cubic InBa3N (Pm-3m, cubic) | DFT-r2SCAN | mean atomic volume 35.1 Å3/atom
Ag2InAlSe4 (I-4) | r2SCAN+rVV10 | mean atomic volume 25.9 Å3/atom
SrGe(PO4)2 (C2/m) | DFT-r2SCAN | mean atomic volume 12.2 Å3/atom; vs experiment: SrGe(PO4)2 (C2/c): volume = 12.17 Å³/atom (293 K, diffraction)
tetragonal Nb3Ge (P4_2/n, tetragonal) | DFT-r2SCAN | mean atomic volume 17.5 Å3/atom; vs experiment: Nb3Ge (Pm-3n): volume = 17.25 Å³/atom (diffraction)
cubic ordered Mg0.75Zn0.25Au (Im-3m, cubic) | DFT-r2SCAN | mean atomic volume 17.0 Å3/atom
D022 Al3V | DFT-r2SCAN | mean atomic volume 14.4 Å3/atom
monoclinic Zn8InO14B2H3 (C2, monoclinic) | r2SCANh | mean atomic volume 12.6 Å3/atom
trigonal CuMgLuAs2 (P3m1, trigonal) | DFT-r2SCAN | mean atomic volume 19.9 Å3/atom
orthorhombic PtAsSe (Pbcn, orthorhombic) | HSE06+D3 | mean atomic volume 20.5 Å3/atom
Sr6YGa(BO3)6 (R-3) | DFT-HSE06 | mean atomic volume 12.3 Å3/atom
α-CaSiN2 | DFT-HSE06 | mean atomic volume 12.1 Å3/atom; vs experiment: volume = 12.11 Å³/atom (150 K, diffraction)
NaLa2RuO6 (P21/c) | DFT-r2SCAN | mean atomic volume 13.3 Å3/atom; vs experiment: volume = 13.24 Å³/atom (diffraction)
Mg2Zn7 (R-3m) | DFT-r2SCAN | mean atomic volume 15.9 Å3/atom
monoclinic CrBa2O5 (C2/m, monoclinic) | DFT-r2SCAN | mean atomic volume 18.2 Å3/atom
rhombohedral In7Zn8TiP8S8 (R3m, rhombohedral) | B3LYP | mean atomic volume 23.9 Å3/atom
BaPtGaSn2 (I4mm) | r2SCAN+rVV10 | mean atomic volume 24.9 Å3/atom
tetragonal SnGa2CdP4 (I-42m, tetragonal) | HSEsol | mean atomic volume 22.2 Å3/atom
hexagonal InIrEr (P-62m, hexagonal) | DFT-r2SCAN | mean atomic volume 20.8 Å3/atom
L21 SnTiCo2 | DFT-r2SCAN | mean atomic volume 13.9 Å3/atom; vs experiment: volume = 13.91 Å³/atom (diffraction)
monoclinic Hg5I2 (C2/m, monoclinic) | DFT-r2SCAN | mean atomic volume 33.4 Å3/atom
orthorhombic FeBiSr2Se5 (Pnma, orthorhombic) | r2SCAN+rVV10 | mean atomic volume 27.4 Å3/atom
monoclinic Al2GaInO6 (Cm, monoclinic) | DFT-r2SCAN | mean atomic volume 10.8 Å3/atom
ZrNb2C (Cmmm) | r2SCAN+rVV10 | mean atomic volume 16.2 Å3/atom
trigonal Sc3CsTe4 (P-3m1, trigonal) | DFT-r2SCAN | mean atomic volume 31.1 Å3/atom